DFT results

| Crystal | Symmetry | Functional | Energy of formation [eV per atom] | expt. |
|---|---|---|---|---|
| TeSeO4 | Ima2 | DFT (r2SCAN) | -0.90 | - |
| SbAs3Se6 | No. 11 | HSE06+D3 | -0.14 | - |
| spinel-type Li2MoO4 | - | DFT (r2SCAN) | -2.31 | Li2MoO4 (R-3): formation enthalpy -1520 kJ/mol (298.15 K, National Bureau of Standards evaluation of thermochemical measurements) |
| Zn3Al4O9 | No. 2 | hybrid DFT (HSE06) | -2.54 | - |
| GeSi4H2 | No. 63 | r2SCAN+D4 | 0.03 | - |
| TiV2O7 | No. 5 | DFT (r2SCAN) | -2.74 | - |
| Ti3Hg2B4 | No. 164 | r2SCAN+rVV10 | -0.78 | - |
| CaN9 | P-1 | DFT (r2SCAN) | -0.15 | - |
| Ba3In2Sn2Cl2 | No. 194 | r2SCAN+rVV10 | -1.46 | - |
| Ni16CoSi7O32 | No. 215 | r2SCAN+U | -1.93 | - |
| Sr7Ru2O12 | No. 55 | DFT (r2SCAN) | -2.48 | - |
| Zr8Ru7OsTe8 | No. 216 | DFT (r2SCAN) | -0.79 | - |